r²SCAN gives ZnPb<sub>2</sub>S<sub>2</sub>Se (Cmc2<sub>1</sub>) ((001) in-plane biaxial strain of -1.5%) a volume of 28.4 Å³ per atom.
PBEsol+DMFT predicts that FeNi5Al2 (I4/mmm) has a largest lasting moment of a d shell in the paramagnet of 2.207 μB and a largest instantaneous moment of a d shell of 2.499 μB.
r²SCAN+rVV10 gives ordered Mo<sub>0.25</sub>W<sub>0.75</sub>Se<sub>1.75</sub>Te<sub>0.25</sub> (P3m1) a calculated band gap of 0.81 eV.
r²SCANh gives alpha-cristobalite SiO2 (P41212) a calculated band gap of 7.12 eV. Experiment gives SiO2 (amorphous, fused silica) a band gap of 9.0 eV (298 K).
B3LYP gives Sn4Zn2Se5Te (P3m1) a calculated band gap of 1.10 eV.
rev-vdW-DF2 predicts that Mo<sub>3</sub>TaS<sub>7</sub>Te (P3m1) (+4.5% shear deformation between [11-20] and [1-100]) has a density of states within about 0.4 eV of the Fermi level of 0.248 states/eV per atom, an energy relative to the unstrained cell of 8.906 meV/atom and a shear stress of 3.249 GPa.
GGA-PBEsol predicts that 4H hexagonal silver (ε_[0001] = -2%, uniaxial) (remark: doubtful: the k-mesh, or the interpolation on it, may be too coarse) has an energy relative to the unstrained cell of 3.587 meV/atom and a uniaxial stress, positive in tension of -3.052 GPa.
GFN1-xTB (tight binding) gives Al5PAs3Sb (C2) (C2 order with 50% unlike pairs) a volume of 22.2 Å³ per atom.
HSE predicts that ordered Mg<sub>0.2</sub>Cd<sub>0.4</sub>Hg<sub>0.4</sub>Se (C2) has an energy relative to the I-4m2 order of 1.530 meV/atom.
GGA-PBEsol predicts that Pd3Se4 (Fd-3m) has an energy of formation of -0.31 eV per atom.
GGA-PBEsol gives Mn2B (I4/mcm) a volume of 8.5 Å³ per atom. Measurements on it find a volume of 9.29 Å³/atom (diffraction).
r²SCAN gives Au<sub>7</sub>AgCuSn<sub>3</sub> intermetallic (Imm2) a volume of 18.5 Å³ per atom.
HSE predicts that Sr<sub>4</sub>Ba<sub>2</sub>N<sub>3</sub>H<sub>3</sub> (C2/m) ((010) in-plane biaxial strain of +0.5%) (remark: doubtful) has a hole mass (harmonic mean over directions) of 1.712 m_e.
PET-OMAD-S (machine-learned potential) predicts that ordered Pd<sub>2</sub>Al<sub>1.5</sub>Ga<sub>1.5</sub> (Pc) (remark: without LO-TO splitting) has a top optical phonon of 328 cm⁻¹.
RPA@r²SCAN predicts that K<sub>2</sub>Ag intermetallic (P6/mmm) has an energy of formation of 0.22 eV per atom.
r²SCAN predicts that double perovskite MoZnBa<sub>2</sub>O<sub>6</sub> has a mean electron mass of 1.51 electron masses.
LDA predicts that Mo3WO12 (Cm) (+1% biaxial strain in the (001) plane) (remark: doubtful) has a mean electron mass of 0.99 electron masses.
r²SCAN gives CaLiGa<sub>3</sub> intermetallic (I-4m2) a density of 4.393 g/cm³, a mean distance to the nearest neighbour of 2.669 Å, a lattice constant a of 4.202 Å, a lattice constant c of 10.97 Å and a mean distance from the Li site to its 4 nearest neighbours of 2.583 Å.
r²SCAN+rVV10 predicts that TeP<sub>2</sub>O<sub>6</sub>F<sub>2</sub> (P-3) has a calculated smallest direct gap of 4.286 eV.
BEEF-vdW predicts that Li<sub>7</sub>Pt<sub>2</sub> intermetallic (P-31m) has a volume of 15.7 Å³ per atom.
r²SCAN+rVV10 predicts that C<sub>26</sub>H<sub>18</sub>N<sub>4</sub>Ni (Cmc2<sub>1</sub>) (pressure: 3 GPa) has a volume of 8.0 Å³ per atom. When C26H18N4Ni (Cmc21) at ambient pressure is measured, the volume is 9.38 Å³/atom (150 K, diffraction).
MACE-MPA-0 (machine-learned potential) predicts that indium aluminum phosphide (In<sub>5</sub>AlP<sub>6</sub>) (Pm) ((010) in-plane biaxial strain of +0.75%) has an energy relative to the unstrained cell of 1.193 meV/atom and a mean in-plane stress, positive in tension of 0.991 GPa.
r²SCANh gives ordered Sc<sub>0.5</sub>In<sub>2.5</sub>BN<sub>4</sub> (P3m1) a calculated smallest direct gap of 1.145 eV.
MACE-MPA-0 (machine-learned potential) predicts that Ta<sub>2</sub>Rh<sub>2</sub>In intermetallic (I4/mmm) has an elastic constant C44 of 43.35 GPa, a Poisson's ratio (Hill average) of 0.348, a longitudinal speed of sound in a polycrystal of 3.794 km/s, a transverse speed of sound in a polycrystal of 1.831 km/s and an elastic Debye temperature of 237.3 K.